According to PBEsol, ZnCuSi (space group #216) has a Θ_D (elastic) of 327.2 K.
At the HISS+SOC level, Al2Si2O7 (space group C2/m) shows a calculated band gap of 8.47 eV.
According to LDA, ZrCo2P2 (space group #164) (remark: doubtful: it includes the strain energy of another functional's geometry) has a heat of formation of -1.08 eV per atom.
Experiment gives CdS (F-43m) a highest zone-centre phonon of 246 cm⁻¹ (film, 4.1 nm, 100 K, in situ resonant Raman). At the r²SCAN level, rock salt cadmium monosulfide ((110)-plane biaxial strain: -0.5%) (remark: without LO-TO splitting) shows a highest-frequency Γ mode without LO–TO splitting of 149 cm⁻¹.
At the MS0 level, Pt3TeSSe4 (space group #156) ((0001)-plane biaxial strain: +1%) shows an electronic DOS in a window of about ±0.2 eV centered on the Fermi energy of 0.243 states/eV per atom.
According to B3LYP, RbNaMgO2 (space group #15) has a calculated band gap of 4.51 eV.
At the rVV10 level, AsSbOS2 (space group P4/nmm) shows a calculated band gap of 0.00 eV.
At the r2SCAN+SOC level, L12 CrPt3 shows a calculated band gap of 0.00 eV.